First-principles data

formula; symmetry; case; experiment; theory; remark; result
AlGaN2; P3m1; +1.2% uniaxial strain along [11-20]; -; MACE-MPA-0+D3(BJ) (machine-learned potential); -; "energy relative to the unstrained cell 1.298 meV/atom; uniaxial stress, positive in tension 3.150 GPa"
intermetallic Ti₄CrCu₃; #123; -; -; PBEsol; -; net moment 0.20 μB/atom
intermetallic Nb₃Fe₈Zn; #156; -; -; HSE06; "not the ground state; doubtful"; volume 14.2 Å³/atom
tungsten titanium oxide (WTi₃O₈); #71; ε_biax = -2.4% in the (001) plane; -; r2SCAN; -; "longest distance from W to its first shell of neighbours 1.974 Å; strain normal to the (001) plane 1.153 %"
Na₂H₄AlO₄Cl; #129; -; -; G0W0+BSE; -; "binding energy of the lowest direct exciton 1.217 eV; refractive index at 589 nm with excitons 1.564"
lanthanum silver titanium oxide (LaAgTiO₄); #129; pressure: 6 GPa; LaAgTiO4 (P4/nmm) at ambient pressure: volume = 13.31 Å³/atom (diffraction); HSE06; -; volume 12.8 Å³/atom
dysprosium platinum silicide (Dy₂Pt₅Si₂); #123; -; -; PET-OMat-S (machine-learned potential); -; energy of formation -1.11 eV/atom
Pb₂GeHgTe₄; #65; -; -; vdW-DF-C09; doubtful: it includes the strain energy of another functional's geometry; energy of formation -0.20 eV/atom
lithium zinc scandium oxide (LiZn₂ScO₄); #39; -; -; HSE06; -; calculated band gap 4.33 eV
intermetallic ScNi₄Li; #216; -; -; LDA; -; density of states within about 0.2 eV of the Fermi level 0.891 states/eV per atom
uranium iridium germanide (UIr₂Ge₂); #139; ε_biax = +2% in the (001) plane; -; HSEsol; not the ground state; "density of states within about 0.2 eV of the Fermi level 0.318 states/eV per atom; spin polarisation near the Fermi level 5.23 %; largest spin moment on one atom 2.125 μB"
intermetallic Zn₂RhAl₃; #166; pressure: 10 GPa; -; r2SCAN; -; volume 14.2 Å³/atom
LaYScGaC; #47; ε_biax = -0.8% in the (001) plane; -; PET-OMat-S (machine-learned potential); -; "energy relative to the unstrained cell 1.401 meV/atom; mean in-plane stress, positive in tension -1.231 GPa"
Ti3Rh6MnFe2; C2/m; -; -; PBEsol; not the ground state; mean distance from the Mn site to its 12 nearest neighbours 2.676 Å
RhSn2; I4/mcm; -1% biaxial strain in the (001) plane; -; AM05; -; density of states within about 0.2 eV of the Fermi level 0.408 states/eV per atom
Be₄Zn₂Se₅Te; #156; ε_biax = +1% in the (0001) plane; -; PBEsol0; -; calculated band gap 3.47 eV
C₁₀H₁₀Br₄; #14; pressure: 6 GPa; -; MACE-MPA-0+D3(BJ) (machine-learned potential); -; lowest optical phonon at the zone centre (negative if imaginary) 26.64 cm⁻¹
intermetallic Ba₃GaAlSn₂; #44; -; -; HSE06; -; elastic Debye temperature 213.7 K
2H-NbS₂; #194; starting from the 2H polytype with trigonal prismatic coordination; -; r2SCAN+D3(BJ); -; volume 19.6 Å³/atom
BeHg₂SeTe₂; #44; -; -; r2SCAN; -; calculated band gap 0.35 eV
Pd2Te3; R-3m; -; -; r2SCAN+rVV10; -; "lattice constant a 4.044 Å; lattice constant c 50.19 Å; density 8.347 g/cm³; mean distance to the nearest neighbour 2.675 Å"
rubidium cadmium lead telluride (Rb₂CdPbTe₄); #132; -; -; r2SCAN; -; "density 5.653 g/cm³; mean distance to the nearest neighbour 3.116 Å; lattice constant a 8.917 Å; lattice constant c 7.396 Å"
zirconium iron cobalt silicide (ZrFeCoSi); #93; -; -; PET-OMat-S (machine-learned potential); -; lowest optical phonon at the zone centre (negative if imaginary) 80.70 cm⁻¹
intermetallic YAu₄Mg₂; #139; -; -; PBEsol; -; density of states within about 0.2 eV of the Fermi level 0.447 states/eV per atom
intermetallic Ti₂CoCu; #139; -; -; r2SCAN; -; net moment 0.30 μB/atom
copper indium aluminum oxide (Cu₂InAlO₄); #10; pressure: 1.5 GPa; -; LDA; -; calculated smallest direct gap 1.192 eV
Al7AsSb6; I-4m2; -; -; r2SCAN; -; "elastic constant C33 88.59 GPa; elastic constant C44 42.67 GPa; Poisson's ratio (Hill average) 0.256; Vickers hardness (empirical estimate) 5.101 GPa; longitudinal speed of sound in a polycrystal 4.985 km/s; transverse speed of sound in a polycrystal 2.855 km/s"
intermetallic La₄ZnAg₂Ga; #166; -; -; SevenNet-l3i5 (machine-learned potential); -; "shear modulus (Hill average) 15.39 GPa; Young's modulus (Hill average) 41.67 GPa; elastic constant C11 71.65 GPa; elastic constant C12 37.49 GPa; elastic constant C13 34.00 GPa; elastic constant C33 72.34 GPa"
Ba2CuAgSb2; P-6m2; -2% uniaxial strain along [11-20]; -; N12; -; "energy relative to the unstrained cell 3.035 meV/atom; uniaxial stress, positive in tension -1.672 GPa"
intermetallic HgInPb; #12; -; -; r2SCAN; -; density of states within about 0.2 eV of the Fermi level 0.439 states/eV per atom
BiSb; R3m; -; -; BEEF-vdW; -; volume 36.2 Å³/atom
intermetallic Mg₄PdRh; #65; -; -; r2SCAN; -; density of states within about 0.2 eV of the Fermi level 0.368 states/eV per atom